Calculated properties

With PBE, we obtain for LiMnAs (space group P4/nmm) a max. atomic spin moment ms of 3.853 Bohr magnetons. Experimentally, it has an ordered moment of 3.72 μB (for Mn, at 1.6 K, by neutron diffraction, on a powder).
Calculations on SrLaFeTiO6 (space group F-43m) with SCAN yield a max. atomic spin moment ms of 4.111 Bohr magnetons.
Calculations on Rb2CuNi3F12 (space group R-3m) with PBE+U yield a max. atomic spin moment ms of 1.660 Bohr magnetons.
With PBE, we obtain for Fe5Co4Pd (space group P4/mmm) (+2% biaxial strain in the (001) plane) a max. atomic spin moment ms of 2.907 Bohr magnetons, a strain energy per atom of 4.560 meV atom⁻¹ and an avg. in-plane stress (+ = tension) of 3.065 GPa.
Calculations on α-manganic oxide (space group Ia-3) (uniaxially strained by +0.75% along [001]) with PBE+U yield a max. atomic spin moment ms of 4.005 Bohr magnetons. Experiment gives unstrained Mn2O3 (Pbca) an ordered moment of 3.3 μB (for Mn, 2 K, neutron powder diffraction).
With PBE, we obtain for rhodochrosite (manganous carbonate) (space group R-3c) (-1.5% biaxial (10-10) strain at constant perpendicular cell length) a max. atomic spin moment ms of 4.375 Bohr magnetons, a strain energy per atom of 3.861 meV atom⁻¹ and an avg. in-plane stress (+ = tension) of -3.582 GPa. In the lab, unstrained MnCO3 (calcite, R-3c) shows an ordered moment of 5 μB (for Mn).
With HSEsol, we obtain for CdI2-type VCl2 (space group P-3m1) (remark: not the ground state) a max. atomic spin moment ms of 2.523 Bohr magnetons.
With r2SCAN, we obtain for Sc3Mn2FeO9 (space group P-1) a max. atomic spin moment ms of 4.110 Bohr magnetons.
With PBE+U, we obtain for Ba2CoBiO6 (space group I4/mmm) a max. atomic spin moment ms of 2.910 Bohr magnetons.
Calculations on CrN (chromium(III) nitride) (space group I4/mmm) (biaxially strained by -2.4% in the (001) plane) with LDA yield a max. atomic spin moment ms of 1.397 Bohr magnetons, a strain energy per atom of 25.27 meV atom⁻¹ and an avg. in-plane stress (+ = tension) of -21.59 GPa. Measurements on unstrained CrN (orthorhombic antiferromagnetic, Pnma) find an ordered moment of 2.36 μB (for Cr, neutron diffraction).
Calculations on CaFe2Ga3 (space group Cmcm) with PBE yield a max. atomic spin moment ms of 1.760 Bohr magnetons.
Calculations on Sr5FeCr4O14 (space group P-3m1) with r2SCAN yield a max. atomic spin moment ms of 3.910 Bohr magnetons.
Calculations on Ba4CrO6 (space group R-3c) with PBE+U yield a max. atomic spin moment ms of 2.190 Bohr magnetons.
With r2SCAN, we obtain for Ag2CrNiO4 (space group C2/c) a max. atomic spin moment ms of 2.770 Bohr magnetons.
With PBE+U, we obtain for K2ZnMnF7 (space group Imma) a max. atomic spin moment ms of 3.830 Bohr magnetons.
With PBEsol, we obtain for a 2D sheet of NiBr2 (nickelous bromide) (ΔL/L0 = +2% along the in-plane direction orthogonal to a shortest lattice vector, other dimensions clamped) a max. atomic spin moment ms of 1.337 Bohr magnetons, a strain energy per atom of 2.182 meV atom⁻¹ and an in-plane uniaxial stress (+ tensile, − compressive) of 1.006 N/m.
With PBE, we obtain for ZrNiAs (space group Pnma) a max. atomic spin moment ms of 0.000 Bohr magnetons.
Calculations on Sr4Ir3CrO12 (space group P-1) with PBE+U yield a max. atomic spin moment ms of 2.850 Bohr magnetons.
With r2SCAN, we obtain for Cs4Fe2O5 (space group C2/c) a max. atomic spin moment ms of 3.850 Bohr magnetons.
With HSE06, we obtain for La2CoTiO6 (space group Fm-3m) (remark: not the ground state) a max. atomic spin moment ms of 2.644 Bohr magnetons. As measured, La2CoTiO6 (P21/c) has an ordered moment of 2.88 μB (for Co, 1.5 K, neutron powder diffraction).
With PBE+U, we obtain for Eu3Rh2Si2 (space group Pbcm) a max. atomic spin moment ms of 6.740 Bohr magnetons.
With r2SCAN, we obtain for ordered Zn0.5Cd0.5CuF4 (space group I422) a max. atomic spin moment ms of 0.766 Bohr magnetons.
With PBEsol, we obtain for CaCo2Si4O12 (space group C2) (remark: doubtful: differences from other cells or methods may come from unequal k-meshes, smearings or other settings) a max. atomic spin moment ms of 2.842 Bohr magnetons.
Calculations on colquiriite-type LiSrCrF6 with PBE+U yield a max. atomic spin moment ms of 2.910 Bohr magnetons.